Calculated properties

Ba₂SnTiO₆ (P4/mmm, #123)
functional: r²SCAN+rVV10
theoretical smallest direct gap: 3.085 eV

L10 NiFe (P4/mmm), at 9 GPa
functional: DFT (r2SCAN)
magnetic moment: 1.73 μB per atom
experiment: Fe0.5Ni0.5 (alloy, Fm-3m) at ambient pressure: saturation moment per atom = 1.65 μB (magnetisation)

ZrGeO₄ (I-4m2, #119)
functional: SevenNet-0 (machine-learned potential)
bulk modulus: 163 GPa
experiment: ZrGeO4 (I41/a): bulk modulus = 238 GPa

SnGeSiN₄ (Pm, #6), -1.2% isotropic strain within the (100) plane
functional: DFT-PBEsol
electron effective mass: 0.30 electron masses

NbCo₂ (Fd-3m, #227), lattice parameters set to MoCo₂ values
functional: SevenNet-0 (machine-learned potential)
remark: without LO-TO splitting
highest zone-center phonon: 347 cm⁻¹

Ag₃Hg (Pm-3m, #221)
functional: DFT-PBEsol
volume: 17.6 Å³ per atom

La₃Si₂N₃O₄ (Immm, #71), +1.5% isotropic strain within the (001) plane
functional: MACE-MPA-0 (machine-learned potential)
volume: 12.3 Å³ per atom

Ga2HgSn (Cm), on the lattice of HgPb2Sn
functional: vdW-DF2
remark: doubtful
mean Fermi velocity: 6.414 10⁵ m/s

WMoO₆ (Fm-3m, #225), -1.2% isotropic strain within the (001) plane
functional: DFT (r2SCAN)
density: 5.803 g/cm³
mean distance to the nearest neighbour: 1.870 Å
shortest distance from Mo to its first shell of neighbours: 1.861 Å
longest distance from Mo to its first shell of neighbours: 1.927 Å
strain normal to the (001) plane: 0.322 %

LaY₃Mn₄O₁₂ (P-42m, #111)
functional: PBE+U
largest spin moment on one atom: 3.950 μB

merenskyite (PdTe₂)
functional: PBE+D3(BJ)
density of states within about 0.2 eV of the Fermi level: 0.482 states/eV per atom
mean Fermi velocity: 6.790 10⁵ m/s
Drude plasma energy (mean over directions): 5.992 eV
Drude plasma energy (in the basal plane): 6.153 eV
Drude plasma energy (along c): 5.656 eV
resistivity times mean free path, ρλ (mean over directions): 11.96 10⁻¹⁶ Ω m²
experiment: plasma energy = 4.5 eV (in the basal plane, 10 K, infrared reflectivity), plasma energy = 4.5 eV (roughly, in the basal plane, at a low temperature, from the optical conductivity's spectral weight, on a single crystal)

LiCu₃Al₄O₈ (C2, #5)
functional: DFT-PBE
electron effective mass: 0.64 electron masses

GaAl₃As₄ (Pm, #6)
functional: GFN1-xTB (tight binding)
energy relative to the Cm order with 42% unlike pairs: 0.350 meV/atom

TiMn₂ Laves phase, uniaxially strained by -1.5% along [1-100]
functional: DFT-PBEsol
volume: 12.1 Å³ per atom
experiment: unstrained TiMn2 (P63/mmc): volume = 13.38 Å³/atom (diffraction)

ZrPCl (P-4m2, #115)
functional: MACE-MPA-0 (machine-learned potential)
formation energy: -0.87 eV per atom

Ti8C5 (R-3m), -2.25% biaxial strain in the (0001) plane
functional: DFT-PBE
strain normal to the (0001) plane: 1.216 %

NaLiNbO₂ (Cm, #8)
functional: DFT-PBE
density of states within about 0.4 eV of the Fermi level: 0.316 states/eV per atom

ZnV₂O₆ (C2, #5), +2.25% equibiaxial strain in (001), other strain components zero
functional: DFT (r2SCAN)
remark: doubtful: the k-points may have missed a band edge, or a crossing of bands
electron effective mass: 4.03 electron masses

HgZn₅S₄Se₂ (Cm, #8), +0.5% isotropic strain within the (001) plane
functional: DFT (r2SCAN)
electron effective mass: 0.15 electron masses

cubic PtBi₂
functional: SevenNet-l3i5 (machine-learned potential)
volume: 26.5 Å³ per atom
experiment: volume = 25.08 Å³/atom (diffraction)

Ge₂SnN₄ (P2₁/m, #11)
functional: DFT-PBEsol
volume: 13.7 Å³ per atom

YPdAl (P-62m), on the lattice of YCuAl
functional: DFT-PBEsol
density of states within about 0.2 eV of the Fermi level: 0.690 states/eV per atom

Cs2PbSnI6 (P4/mmm)
functional: DFT-PBE
remark: without LO-TO splitting
highest zone-center phonon: 107 cm⁻¹

Ni₄As₃Bi (Pmm2, #25)
functional: revPBE
remark: doubtful: it includes the strain energy of another functional's geometry
formation energy: -0.16 eV per atom

HfS₂, two-dimensional (2D) nanosheet, lattice parameters set to TiS₂ values
functional: DFT-PBE
ionization energy: 5.76 eV

CaHgSnSe₃ (P-6, #174)
functional: DFT-PBE
lowest optical phonon at the zone centre (negative if imaginary): 25.31 cm⁻¹

In₃Ag₅O₄ (Cmmm, #65)
functional: DFT-PBE
density of states within about 0.4 eV of the Fermi level: 0.174 states/eV per atom

Ti3SiO8 (C2/m), -1% biaxial strain in the (001) plane
functional: rigid-ion Morse (force field)
energy relative to the unstrained cell: 2.899 meV/atom
mean in-plane stress, positive in tension: -4.696 GPa

BiSbSTe₂ (Pm, #6), +2.25% isotropic strain within the (001) plane
functional: DFT-PBEsol
energy relative to the unstrained cell: 5.796 meV/atom
mean in-plane stress, positive in tension: 1.301 GPa

SnGeN2 (I-42d)
functional: DFT (r2SCAN)
theoretical band gap: 0.00 eV

ScInO₃ (Cm, #8)
functional: DFT-PBEsol
mean distance from the In site to its first shell of neighbours: 2.155 Å

NbMo₃S₇Se (P3m1, #156)
functional: GFN1-xTB (tight binding)
remark: doubtful: it relaxed to a cell whose proportions differ from the given one's by over 8%
elastic constant C33: 89.83 GPa
elastic constant C44: 4.19 GPa
Poisson's ratio (Hill average): 0.326